Computed values

With PBEsol, we obtain for m-HfO2 a calculated bandgap of 3.97 eV. In the lab, it shows a band gap of 5.7 eV (monoclinic).
Calculations on B6O (R-3m) with BEEF-vdW yield a C33 of 463 GPa, a C44 of 179 GPa and a C66 of 233 GPa.
With HSE06+D3, we obtain for orthorhombic perovskite SmScO3 (remark: 4f levels left out) a calculated direct gap Eg^dir of 6.31 eV. In experiments on SmScO3 (Pnma), the band gap is 5.55 eV (film, ellipsometry).
With BEEF-vdW, we obtain for Mo5Ge3 (P63/mcm) a magnetization M of 0.00 μB/atom.
With r2SCAN+D4, we obtain for EuAuSb (P63/mmc) a formation enthalpy of -0.99 eV/atom.
With PBEsol, we obtain for Rh an isotropic modulus of rigidity of 174 GPa, an E (polycrystalline average) of 436 GPa, an aggregate Poisson's ratio of 0.256, a C11 of 470 GPa, a C12 of 211 GPa and a C13 of 211 GPa. Experiment gives Rh (Fm-3m) a shear modulus of 147 GPa (fcc), a Young's modulus of 380 GPa (fcc), a Poisson's ratio of 0.26 (fcc, 298 K, annealed), a C11 of 412.6 GPa (single crystal, 300 K) and a C12 of 194 GPa (single crystal).
With G0W0 from HSE06, we obtain for Mg3Al2Si3O12 (Ia-3d) (on the r2SCAN structure) a calculated bandgap of 9.04 eV. When Mg3Al2Si3O12 (Ia-3d) is measured, the band gap is 8.7 eV (pyrope, 300 K, normal-incidence specular reflectance).
With G0W0 and the Bethe-Salpeter equation, for the lowest exciton, which may be dark or indirect, we obtain for B3 BeS (on the r2SCAN structure) (remark: estimated for the indirect exciton, with the direct one at 7.22 eV) a calculated optical bandgap of 4.49 eV. Experiment gives it a band gap of 5.5 eV.
With r2SCAN+rVV10, we obtain for orthorhombic Ba2SiO4 a formation enthalpy of -3.33 eV/atom. As measured, it has a formation enthalpy of -3.401 eV/atom (298 K, calorimetry).
With RPBE, we obtain for LaVI5O16 (P21/c) a spin contribution to the V magnetic moment of 0.66 μ_B.
With r2SCAN-L, we obtain for ZrSi2 (Cmcm) a formation enthalpy of -0.58 eV/atom. When it is measured, the formation enthalpy is -159.4 kJ/mol (orthorhombic, 298 K).
With r2SCAN+D4, we obtain for LiH (Fm-3m) a mean atomic volume of 7.9 A^3/atom. In experiments on LiH (Fm-3m), the volume is 8.16 Å³/atom (diffraction).